Compound & Space group & System & Functional & Result & measured \\
\hline
Rb4Cs2O & I4/mmm & - & DFT (r2SCAN) & density 1.94 g/cm³; energy above competing phases 52 meV/atom; cohesive energy 1.47 eV/atom; states at Fermi level 0.55 per eV per atom & - \\
ZrSeS & P-3m1 & temperature: 300 & r2SCAN+rVV10 & lattice thermal conductivity along c at 300 K by the Boltzmann equation in r2SCAN 1.53 W/(m K) & - \\
Na3LaO3 & R-3 & temperature: 300 & DFT (r2SCAN) & lattice thermal conductivity along c at 300 K by the Boltzmann equation in r2SCAN 2.23 W/(m K) & - \\
Al2GeSe & I-42d & - & r2SCAN+rVV10 & lattice thermal conductivity along a at 300 K by the Boltzmann equation in r2SCAN 24.37 W/(m K); lattice thermal conductivity along b at 300 K by the Boltzmann equation in r2SCAN 24.37 W/(m K); lattice thermal conductivity along c at 300 K by the Boltzmann equation in r2SCAN 22.77 W/(m K); free path beyond which half of the heat is carried at 300 K by the Boltzmann equation in r2SCAN 261.6 nm; mean lattice thermal conductivity with one isotope of each element at 300 K by the Boltzmann equation in r2SCAN 25.35 W/(m K); share of the heat-carrying phonons' scattering that is by four-phonon collisions at 300 K by the Boltzmann equation in r2SCAN 9.9 % & - \\
Ga2InN3(010) slab & Cmc21 & - & DFT (r2SCAN) & surface energy 1.68 J/m² & - \\
orthorhombic ZnSb & Pbca & - & DFT (r2SCAN) & energy of formation -0.07 eV per atom & formation enthalpy -3.6 kcal/mol (298 K) \\
CdBi2O2Se2 & P42/nmc & - & r2SCAN+rVV10 & lattice thermal conductivity along a at 300 K by the Boltzmann equation in r2SCAN 2.35 W/(m K); lattice thermal conductivity along b at 300 K by the Boltzmann equation in r2SCAN 2.35 W/(m K); lattice thermal conductivity along c at 300 K by the Boltzmann equation in r2SCAN 0.70 W/(m K); free path beyond which half of the heat is carried at 300 K by the Boltzmann equation in r2SCAN 6.1 nm; mean lattice thermal conductivity with one isotope of each element at 300 K by the Boltzmann equation in r2SCAN 1.81 W/(m K); share of the heat-carrying phonons' scattering that is by four-phonon collisions at 300 K by the Boltzmann equation in r2SCAN 13.6 % & - \\
Ga3LaCaS7 & P21 & - & hybrid DFT (HSE06) & theoretical least direct gap 3.32 eV & - \\
L21 AlVCo2 & - & double counting: fixed, bands: r2scan, kelvin: 1100 & r2SCAN+DMFT at 1100 K with a fixed double counting, paramagnetic, with an assumed rate for phonons & paramagnet's resistivity at 1100 K by DMFT 163 μΩ cm & - \\
MnRa2S3 & Pnma & - & r2SCAN+rVV10 & bulk modulus 45 GPa & - \\
SnCu2Br6 & R-3 & - & strained cells' stresses (r2SCAN+rVV10) & longitudinal modulus, as AMSET was given it 35 GPa & - \\
AlHo3S6 & Cmc21 & - & r2SCAN+rVV10 & volume 22.2 Å³ per atom & - \\
PtBiTe & Pmn21 & - & r2SCAN+rVV10 & net moment 0.00 μB per atom & - \\
NdSiSe3 & P21/c & - & r2SCAN+rVV10 & volume 25.2 Å³ per atom & - \\
trigonal Te & P3121 & - & hybrid DFT (HSE06) & theoretical least direct gap 0.63 eV; theoretical band gap with spin-orbit coupling 0.38 eV & band gap 0.34 eV (300 K), band gap 0.32 eV (trigonal, quoted from earlier literature) \\
Th4C3 & R-3m & - & r2SCAN+rVV10 & theoretical band gap 0.00 eV & - \\